DFT results

When InGaAlP3 (P3m1) (on the lattice of InGaAlAs3) is calculated with LDA (VWN), the computed lowest direct bandgap is 0.467 eV.

We ran DFT-PBEsol on RuCo2Si6 (Immm, no. 71) (at 7.5 gigapascals) and found that its V/N is 12.8 Å³/atom.

In the lab, Cd0.25Zn0.75S (alloy, P63mc) shows a band gap of 3.2 eV (film, optical absorption). We ran HSE06@PBE on ordered Cd0.25Zn0.75S (P3m1, no. 156) (at the lattice parameters of MgZn3S4) and found that its computed lowest direct bandgap is 2.785 eV.

When Zn2CrNi3O8 (R-3m) is calculated with DFT (r2SCAN), the net magnetic moment μ is 0.43 μB per atom.

When TiSiC2 (P3m1) (+3% biaxial strain in the (0001) plane, other dimensions held) is calculated with DFT (LDA), the computed lowest direct bandgap is 0.899 eV.

As measured, Sc2H3P3O9 (P63/m) has a volume of 13.52 Å³/atom (293 K, diffraction). We ran SevenNet-0 (machine-learned potential) on Sc2H3P3O9 (P63/m, no. 176) and found that its V/N is 14.5 Å³/atom.

We ran DFT-PBEsol on Si3GeN4SeO (P1, no. 1) (biaxially strained by +1.5% in the (100) plane) (remark: doubtful: the cell isn't fully relaxed) and found that its electron effective mass m* is 0.42 m_e.

When HfWN2 (P-6m2) is calculated with DFT-PBEsol, the V/N is 10.8 Å³/atom.

We ran hybrid DFT (HSE06) on MgYLuO4 (I4mm, no. 107) and found that its computed energy gap is 4.73 eV.

We ran PBE+D3(BJ) on W3VS8 (Imm2, no. 44) (ε = +1% along [100], all other strain components zero) and found that its computed energy gap is 0.00 eV.

When Cs2LiAgCl4 (P4mm, no. 99) is calculated with PW91, the harmonic average of the effective mass of holes over crystal directions is 1.570 m_e.

When HfTaN (Pm, no. 6) (Pm-ordered, unlike-pair fraction 42%) is calculated with DFT (r2SCAN), the density of electronic states g(E) within roughly 0.4 eV on either side of the Fermi level is 0.320 states/eV per atom and the energy measured from that of the Pm ordering with an unlike-pair fraction of 50% is 4.027 meV per atom.

We ran PBE+U on FeV3O6F2 (Amm2, no. 38) and found that its V/N is 11.1 Å³/atom.

When KNaCr2Se4 (C2/m, no. 12) (AFM, alternating (001) planes) is calculated with optB86b-vdW+U (remark: doubtful: it includes the strain energy of another functional's geometry), the energy relative to the FM-initialized state is 66.69 meV per Cr atom.

We ran DFT (LDA) on ordered Hf0.5Zr0.5O2 (Cmmm, no. 65) (remark: doubtful: it includes the strain energy of another functional's geometry) and found that its relative energy E_rel (reference: P-4m2 structure) is 60.85 meV per atom.

When Ag4PdNiSn2 (P-4m2, no. 115) is calculated with DFT-PBEsol, the V/N is 16.8 Å³/atom.

When Sc2In2BN5 (Cm, no. 8) is calculated with DFT-PBEsol, the ⟨d⟩ from the B site to its 6 NNs is 2.120 Å.

We ran DFT-PBEsol on Ti4HfCN4 (R3m, no. 160) and found that its density of electronic states g(E) within roughly 0.2 eV on either side of the Fermi level is 0.351 states/eV per atom.

We ran DFT (r2SCAN) on SnSi2CGe2 (I-4m2, no. 119) (biaxially strained by -1.6% in the (001) plane) (remark: doubtful) and found that its density of electronic states g(E) within roughly 0.2 eV on either side of the Fermi level is 0.263 states/eV per atom and its E(ε) − E(0) is 4.646 meV per atom.

When NiCoB2 (Pmn21, no. 31) is calculated with PET-OMat-S (machine-learned potential), the formation energy from the elements is -0.31 eV per atom.

We ran DFT (r2SCAN) on InGaNAs (P3m1, no. 156) (biaxially strained by -0.5% in the (11-20) plane) and found that its lattice parameter a is 3.756 Å, its lattice parameter c is 6.149 Å, its density is 6.018 g/cm3, its nearest-neighbor distance averaged over all atoms is 2.132 Å, its shortest As–neighbor distance in the first coordination shell is 2.377 Å and its longest center-to-vertex distance in the As coordination polyhedron is 2.632 Å.

When HfZrGeSiO8 (I-4, no. 82) (uniaxial strain ε = -2.4% along [001]) is calculated with DFT-PBEsol, the V/N is 9.9 Å³/atom.

When K4MoCO6 (C2, no. 5) is calculated with B3LYP, the computed energy gap is 2.10 eV.

In experiments on ZnS (P63mc), the volume is 19.71 Å³/atom (8-layer polytype, diffraction). When 8H-ZnS (P63mc) is calculated with Stillinger-Weber (force field), the V/N is 19.7 Å³/atom.

When SnCdO2 (P4mm, no. 99) is calculated with DFT (LDA), the formation energy from the elements is -1.20 eV per atom.

We ran hybrid DFT (HSE06) on Sc2Ge2Te5 (P-3m1, no. 164) (biaxially strained by +0.8% in the (10-10) plane) and found that its computed energy gap is 1.03 eV.

When Mg2Cd2Te3Se (C2, no. 5) is calculated with PET-MAD-S 1.6 (machine-learned potential), the V/N is 32.6 Å³/atom.

We ran DFT (LDA) on SnPbSi2Ge4 (Fmm2, no. 42) (biaxially strained by -3% in the (001) plane) and found that its computed energy gap is 0.00 eV.

When Na3V6N11 (P4bm) (at 5 GPa) is calculated with r2SCAN+rVV10, the V/N is 12.7 Å³/atom.

When WMo2ReSe8 (Pmm2, no. 25) (biaxially strained by -1% in the (010) plane) is calculated with PBE+D3(BJ), the V/N is 19.3 Å³/atom.

We ran DFT (r2SCAN) on Ni7Sn4 (P-6m2) and found that its density of electronic states g(E) within roughly 0.4 eV on either side of the Fermi level is 0.565 states/eV per atom.

In experiments on In0.5Ga0.5As (alloy, F-43m) at ambient pressure, the band gap is 0.75 eV. We ran hybrid DFT (HSE06) on CuAu-I ordered In0.5Ga0.5As (at 6 gigapascals) and found that its computed lowest direct bandgap is 1.251 eV.